AgCu [Amm2] by HSE -> lowest optical-branch frequency at the BZ center (negative for an imaginary mode) -56.51 cm⁻¹
half-Heusler MgPtSb by HISS -> density of states within about 0.4 eV of the Fermi energy 0.360 states/eV per atom
TaGa [Cmcm] by GGA-PBEsol (remark: without LO-TO splitting) -> highest-frequency Γ mode without LO–TO splitting 302 cm⁻¹
stannite Cu2HgSnSe4 [I-42m], +0.5% uniaxial strain along [110] by SevenNet-l3i5+D3(BJ) (machine-learned potential) (remark: without LO-TO splitting) -> highest-frequency Γ mode without LO–TO splitting 224 cm⁻¹
LaTiAlGe2 [I-4m2] by WC (remark: doubtful: the average over energy may be far from the value at the Fermi level itself, and can even change the other way) -> density of states within about 0.2 eV of the Fermi energy 0.737 states/eV per atom
In2Y6Ga3Si [I4mm] by TM -> cell volume per atom 23.2 A^3/atom
LiAg3I4 [I-42m], +2% biaxial strain in the (001) plane by GGA-PBEsol (remark: without LO-TO splitting) -> highest-frequency Γ mode without LO–TO splitting 272 cm⁻¹
Li3NbO4 [I4/mmm], -1.5% equibiaxial strain in (110) by DFT-LDA -> cell volume per atom 8.3 A^3/atom; vs lab value: unstrained Li3NbO4 (C2/m): volume = 9.48 Å³/atom (300 K, diffraction)